Computed values

We ran HSE06+D3 on Bi2S2BrI [Pmm2] (on the lattice of Lu2S2BrI) and found that its theoretical min. direct gap is 2.358 eV.
When cubic NbIr3 [No. 221] (at 2 GPa) is calculated with PBEsol+DMFT, the long-time d-shell moment in the paramagnet (maximum over sites) is 0.000 Bohr magnetons, the maximum instantaneous local moment of a d shell is 1.690 Bohr magnetons and the m*/m_band is 1.011.
When tetragonal In3P2Sb [No. 115] is calculated with r2SCAN meta-GGA (remark: without LO-TO splitting), the maximum zone-center phonon frequency (no LO-TO splitting) is 312 cm^-1. Measurements on In3P2Sb (alloy, F-43m) find a highest zone-centre phonon of 295 cm⁻¹ (film, room-temperature Raman scattering).
When Ta2Co [I4/mcm] is calculated with DFT (PBEsol), the average DOS within approximately ±0.4 eV of the Fermi level is 0.916 states/eV per atom and the Γ-point frequency of the computational cell's topmost phonon branch is 331.7 cm^-1.
When rhombohedral LiAlSn2O6 [No. 146] is calculated with SevenNet-l3i5 (machine-learned potential), the C44 is 74.80 GPa, the Γ-point frequency of the computational cell's topmost phonon branch is 674.5 cm^-1, the Poisson's ratio (Voigt–Reuss–Hill average) is 0.237, the longitudinal sound velocity v_l (polycrystalline) is 6.455 km/s, the polycrystalline shear wave velocity is 3.789 km/s and the Debye temperature Θ_D from the average sound velocity is 562.3 K.
We ran OFR2 on cubic ScNi4Sb [No. 216] (remark: doubtful: the average over energy may be far from the value at the Fermi level itself, and can even change the other way) and found that its average DOS within approximately ±0.2 eV of the Fermi level is 0.984 states/eV per atom.
We ran DFT (PBEsol) on rhombohedral In2Al5As4Bi3 [No. 160] (-1.6% uniaxial strain along [1-100]) and found that its strain energy is 1.613 meV/atom and its tension-positive uniaxial stress is -1.140 GPa.
We ran PET-MAD-S 1.6 (machine-learned potential) on tetragonal BaGaAlS4 [No. 125] (remark: without LO-TO splitting) and found that its maximum zone-center phonon frequency (no LO-TO splitting) is 481 cm^-1.
We ran SevenNet-l3i5 (machine-learned potential) on rhombohedral TiTaC [No. 160] and found that its frequency of the lowest Γ-point optical mode (negative values denote imaginary frequencies) is 181.9 cm^-1.
When trigonal ordered HfS0.75Se0.75Te0.5 [No. 156] is calculated with rVV10, the compression modulus is 34 GPa.
We ran HSE06 hybrid DFT on rhombohedral VNbC [No. 160] and found that its theoretical band gap is 0.00 eV.
When hexagonal titanium nitride [No. 189] is calculated with WC, the frequency of the lowest Γ-point optical mode (negative values denote imaginary frequencies) is 193.2 cm^-1.
When rhombohedral Mo4Se3 [No. 166] is calculated with r2SCAN+rVV10, the frequency of the lowest Γ-point optical mode (negative values denote imaginary frequencies) is -34.64 cm^-1.
We ran HSE12s on cubic MgYAu4 [No. 216] (remark: without LO-TO splitting) and found that its maximum zone-center phonon frequency (no LO-TO splitting) is 212 cm^-1.
When In5As2Sb3 [R3m] is calculated with r2SCAN+D4, the theoretical band gap is 0.00 eV. In the lab, InAs0.4Sb0.6 (alloy, F-43m) shows an optical gap of 0.1 eV (298 K, approximate composition of gap minimum; may be raised by Moss-Burstein shift, optical absorption).
We ran HSE06 hybrid DFT on orthorhombic silicon disulfide [No. 20] and found that its theoretical band gap is 3.77 eV.